Se (C2/m) was studied in vdW-DF, where its lowest zone-center optical phonon frequency (negative if imaginary) equals -40.77 cm-1.
Within DFT-r2SCAN, In3SbTe2 (Immm, No. 71) (under 1.5 GPa pressure) is found to have a lowest zone-center optical phonon frequency (negative if imaginary) of 49.86 cm-1.
Within DFT-HSE06, ZrTe (P4/nmm, No. 129) is found to have a lowest zone-center optical phonon frequency (negative if imaginary) of 54.18 cm-1.
Within PET-OMat-S (machine-learned potential), Mg2BeZn3Te6 (P3m1) (remark: without LO-TO splitting) is found to have a top zone-centre optical mode of 448 cm-1.
Y2IrGa3 (Cm) was studied in DFT (LDA) (remark: doubtful: it includes the strain energy of another functional's geometry), where its heat of formation equals -0.81 eV/atom.
Within DFT-PBEsol, Nb3Ni (Pm-3n, No. 223) (remark: without LO-TO splitting) is found to have a top zone-centre optical mode of 276 cm-1.
Within DFT-PBEsol, YAu5 (F-43m) is found to have an atomic volume of 18.9 Å³ per atom.
Within DFT-HSE06, Hf3MoSSe5Te2 (Pm, No. 6) is found to have a calculated band gap E_g of 0.00 eV.
CoCuTi2 (Imm2, No. 44) was studied in DFT-PBEsol, where its ρ_calc equals 6.806 g/cm³, its average distance from each atom to its closest neighbor equals 2.500 angstrom, its unit-cell parameter a equals 3.026 angstrom, its unit cell dimension b equals 4.094 angstrom, its unit-cell edge length c equals 8.594 angstrom and its avg. NN distance at the Ti site (12 neighbors) equals 2.712 angstrom.
Within DFT-r2SCAN, Lu2Mn3NiSn4 (C222, No. 21) (lattice parameters set to Lu2Mn3NiGe4 values) (remark: doubtful: a control may not isolate what it is meant to, or may not be quite as described; without LO-TO splitting) is found to have a top zone-centre optical mode of 367 cm-1.
Within DFT-PBEsol, CsRb2BiF6 (R3, No. 146) (+1% isotropic strain within the (0001) plane) is found to have an ε(0) of 7.1.
Pb3Sn2SeTe4 (I4mm, No. 107) was studied in PET-OMAD-S (machine-learned potential), where its atomic volume equals 31.5 Å³ per atom.
Within DFT-r2SCAN, PtAg2 (Cmcm, No. 63) is found to have a heat of formation of -0.01 eV/atom.
Al3GaTeSe2S (Pm, No. 6) was studied in PET-MAD-S 1.6+D3(BJ) (machine-learned potential), where its atomic volume equals 25.6 Å³ per atom.
Ga2BAlN3P (Pm, No. 6) was studied in DFT-PBEsol, where its compression modulus equals 177 GPa.
Within DFT-r2SCAN, SrCaAu2Ga2 (P-3m1, No. 164) is found to have an atomic volume of 23.2 Å³ per atom.
Within DFT (LDA), Nb2AuC (P6_3/mmc, No. 194) is found to have a heat of formation of -0.51 eV/atom.
Within DFT-HSE06, CsNbO3 (R3m, No. 160) is found to have a calculated E_g (direct) of 5.256 eV.
Within SevenNet-l3i5 (machine-learned potential), BaLi2SiTe3Se (Cm) is found to have an atomic volume of 30.6 Å³ per atom.
Within DD-RSH-CAM, Y2ScInN4 (Cmmm, No. 65) (under 4 GPa pressure) is found to have a calculated E_g (direct) of 2.063 eV.
Within DFT-HSE06, CaLaPdZn2 (C2) is found to have a calculated band gap E_g of 0.00 eV.
Within DFT-PBEsol, Y2LaCu (P4mm, No. 99) is found to have a heat of formation of -0.04 eV/atom.
Within DFT-PBEsol, Sn9C (R3m) is found to have an atomic volume of 31.1 Å³ per atom.
C49-TiSi2 (+1% isotropic strain within the (100) plane) was studied in DFT-r2SCAN, where its atomic volume equals 14.4 Å³ per atom. As measured, unstrained TiSi2 (Fddd) has a volume of 14.14 Å³/atom (diffraction).